compound; space group; case; method; remark; theoretical band gap [eV]; experiment
Ta2W2MoS10; Cm; two-dimensional structure, 1L; HSE06+D3(BJ); -; 0.57; -
Zr3Ti2Zn; -; slab cut parallel to the (110) plane, ~9 Å thick, outermost Ti replaced by Hf; HSE; -; 0.00; -
Rb2PdBr4Cl2; I4/mmm; (101) slab, t_film = 11.8 Å; r²SCAN; -; 0.89; -
CaLa2Te3; -; slab cut parallel to the (10-10) plane, approximately 12 Å thick, {211} in cubic notation, with lutetium replacing the outermost lanthanum; HSE; -; 0.00; -
Pt6Ga8Si; R-3; (10-11) slab, t_film = 11.7 Å; HSE12s; -; 0.00; -
wurtzite cadmium(II) oxide; P63mc; -; MS-PBEl; -; 0.00; CdO (Fm-3m): optical gap = 2.5 eV
La8PtAu2; C2/m; (110) slab, t_film = 10.0 Å; HSE; -; 0.00; -
BaZnSe2; P42/m; (101) surface, 8.5 Å film; EV93; -; 2.37; -
Ti4In; Immm; (010) slab, t_film = 3.9 Å; DFT-LDA; -; 0.00; -
CuBO2; I-42d; (110) surface, 9.1 Å film; HSE; -; 3.18; -
Mo2N3; Cm; (010) slab, t_film = 17.1 Å; HISS; doubtful: the gap is so narrow that the bands may be crossed or inverted; 0.14; -
Rb4SeTe; R-3m; -; HSE; -; 2.55; -
InAu2Sb; P4/mmm; (110) slab, t_film = 11.2 Å; HISS; -; 0.00; -
ScZrZn2; Fm-3m; (110) slab, t_film = 4.7 Å; HSE12s+SOC; -; 0.00; -
RuFeP4; P2/m; (110) slab, t_film = 9.7 Å; HISS; -; 0.34; -
ordered GeSe0.25Te0.75; P2/c; (110) slab, t_film = 10.4 Å; r²SCAN; doubtful: the cells may differ in a second way, such as a distortion that only some of them made, so their differences needn't come from the stated change; 0.97; -
ScNbGe; I4/mmm; (001) slab, t_film = 7.4 Å; HSE; -; 0.00; -
Nb3MoCN2; Immm; (100) slab, t_film = 6.5 Å; HSE; -; 0.00; -
silicon; P21/m; -; r2SCAN+rVV10; -; 0.42; Si (diamond cubic, Fd-3m): band gap = 1.1 eV
Ge2SbTe2Se; Pm; -; r2SCAN+rVV10; -; 0.00; -
ScPd2Pb; Fm-3m; (110) slab, t_film = 9.3 Å; HSE; -; 0.00; -
Sr2AgBi; Fm-3m; (110) surface, 8.4 Å film; HSE; -; 0.00; -
Pb2CdSe3; P-3m1; -; HSE12; -; 1.14; -
Ba2CaSeO6; Fm-3m; (110) surface, 5.8 Å film; HISS+SOC; -; 3.77; -
gadolinium vanadate; I41/a; (001) slab, t_film = 8.5 Å; HSE; -; 4.31; -
PbSnS2; P21/c; sheet, 1 layer; HISS; -; 2.49; bulk PbSnS2 (Pnma): optical gap = 1.05 eV
BaAg3Sb2; C2/m; -; HSE; -; 0.00; -
CsSnFBr2; P21/m; (010) slab, t_film = 13.1 Å; HISS+SOC; doubtful: the cells may differ in a second way, such as a distortion that only some of them made, so their differences needn't come from the stated change; 4.15; -
ScTaAu8; P4/m; -; HSE; -; 0.00; -
MoRh2Co; I4/mmm; (100) surface, 7.5 Å film; r²SCAN; -; 0.00; -
SrRuGe3; P63/mmc; (11-20) slab, t_film = 12.3 Å; HSE; -; 0.00; -
NiCu4; -; (110) film, about 8 Å thick ({210} on the underlying cubic axes), with Co for the outermost Cu; r²SCAN; -; 0.00; -